Compound, Space group, Case, Method, Average volume per atom [Å3/atom], experiment
PdNb2S6, "C2/m, No. 12", -, r²SCAN+D3(BJ), 19.3, -
La2RhIn8, "P4/mmm, No. 123", -, r2SCAN, 25.3, "volume = 24.77 Å³/atom (293 K, diffraction)"
Hg5SeTe4, I-4m2, -, LDA, 32.7, -
WO3, "P-421m, No. 113", -, r2SCAN, 14.0, WO3 (P21/c): volume = 13.22 Å³/atom (diffraction)
La2Te2S, R-3m, -1.5% biaxial strain in the (0001) plane, MACE-MPA-0+D3(BJ) (machine-learned potential), 34.0, -
Hg2PbS3, "P-3m1, No. 164", -, r2SCAN, 22.8, -
BaSrPbF6, "Imm2, No. 44", -1% uniaxial strain parallel to [100], PET-OMat-S (machine-learned potential), 18.4, -
SnSi4Ge4C, "Cm, No. 8", under biaxial strain of +1.5% in the (100) plane, PET-OMat-S (machine-learned potential), 20.8, -
Ca3SnF2, "Cmcm, No. 63", at p = 1 GPa, HSE06, 22.7, -
VIr3, "Pm-3m, No. 221", at p = 2 GPa, PBEsol, 13.6, VIr3 (Pm-3m) at ambient pressure: volume = 13.83 Å³/atom (diffraction)
K2CaHfSe4, "P2/m, No. 10", -, optPBE-vdW, 28.2, -
Ni7AlGe2, "I4/mmm, No. 139", under biaxial strain of +1.5% in the (001) plane, MACE-MPA-0 (machine-learned potential), 12.8, -